BEEF-vdW gives Ba₂HfZrO₆ in Fm3̄m, no. 225 (-2% biaxial strain in the (001) plane) a volume of 14.6 Å³ per atom. PBEsol gives rhombohedral cadmium metastannate (-1.5% uniaxial strain along [11-20]) a lowest optical phonon at the zone centre (negative if imaginary) of 102.8 cm⁻¹. HSE06 predicts that LaMnSi2 in Cmcm has an energy of formation of -0.64 eV per atom. r2SCAN predicts that VW₂C₂ in Immm, no. 71 (remark: without LO-TO splitting) has a top optical phonon of 700 cm⁻¹. PET-OMat-S+D3(BJ) (machine-learned potential) gives GaPSiSe in P3m1, no. 156 an energy of formation of -0.31 eV per atom. HSE12 predicts that ScPd₂ in Fddd, no. 70 has a density of states within about 0.2 eV of the Fermi level of 0.330 states/eV per atom. r2SCAN predicts that TiVTa₂C₄ in P2/m, no. 10 has a mean distance from the V site to its 6 nearest neighbours of 2.151 Å. HSE06 gives WRu₂Ge in P4/mmm, no. 123 an elastic constant C13 of 224.9 GPa, an elastic constant C33 of 447.9 GPa, an elastic constant C44 of 100.4 GPa, a Poisson's ratio (Hill average) of 0.319, a longitudinal speed of sound in a polycrystal of 5.839 km/s and a transverse speed of sound in a polycrystal of 3.008 km/s. PBEsol gives CsCaLaCl6 in P312 a lowest optical phonon at the zone centre (negative if imaginary) of 29.66 cm⁻¹, a mean electronic relative permittivity of 2.535, a long-wavelength refractive index (mean over directions) of 1.592 and a birefringence (extraordinary less ordinary index) of -0.067. HISS gives chalcopyrite zinc silicon nitride an elastic Debye temperature of 806.0 K. r2SCAN gives Ca₂SnSe₃ in P3̄m1, no. 164 a mean electron mass of 0.27 electron masses. r2SCAN gives BaRhAg₂ in R3̄m, no. 166 a density of 7.472 g/cm³, a mean distance to the nearest neighbour of 2.836 Å, a lattice constant a of 4.626 Å, a lattice constant c of 16.40 Å and a mean distance from the Ag site to its 6 nearest neighbours of 2.773 Å. HSE06 predicts that BiTeF in P6₃mc, no. 186 (-1% biaxial strain in the (0001) plane) (remark: without LO-TO splitting) has a top optical phonon of 224 cm⁻¹. HSE12s gives wolframite indium tantalate (-0.5% biaxial strain in the (001) plane) a volume of 11.8 Å³ per atom. As measured, unstrained InTaO4 (P2/c) has a volume of 11.98 Å³/atom (diffraction). r²SCAN+SOC predicts that Si₇Ge₉ in P3m1, no. 156 (+2.4% uniaxial strain along [0001]) has a theoretical smallest direct gap of 0.606 eV. r2SCAN gives B2 ruthenium aluminide (+1% biaxial strain in the (110) plane) an electron-phonon coupling constant λ of 0.391 and an electrons' mean free path at 300 K of 8.495 nm. PET-OMAD-S (machine-learned potential) predicts that CdO in P63/m has a volume of 19.5 Å³ per atom. In experiments on CdO (Fm-3m), the volume is 12.94 Å³/atom (diffraction). PET-MAD-S 1.6 (machine-learned potential) predicts that YScCdAg in P4mm, no. 99 (remark: without LO-TO splitting) has a top optical phonon of 180 cm⁻¹. PBEsol predicts that LaCo2Ga2 in I4/mmm has an elastic constant C33 of 135.9 GPa, an elastic constant C44 of 42.87 GPa, a Poisson's ratio (Hill average) of 0.325, a longitudinal speed of sound in a polycrystal of 4.551 km/s, a transverse speed of sound in a polycrystal of 2.317 km/s and an elastic Debye temperature of 302.3 K. SevenNet-l3i5 (machine-learned potential) gives Cu2ZnSiS4 in Pc (+2.4% biaxial strain in the (100) plane) an energy relative to the unstrained cell of 7.173 meV/atom and a mean in-plane stress, positive in tension of 2.567 GPa. SG4 gives LiYTe2 in P-3m1 an energy of formation of -1.29 eV per atom. LDA predicts that Sc3ZnO in P63/m (remark: doubtful: it includes the strain energy of another functional's geometry) has an energy of formation of -1.50 eV per atom. LDA gives Pb₂Sn₄Se₅Te in P3m1, no. 156 a volume of 26.9 Å³ per atom. LDA predicts that SnGeO₂ in P4mm, no. 99 (-1.5% biaxial strain in the (001) plane) (remark: without LO-TO splitting) has a top optical phonon of 517 cm⁻¹.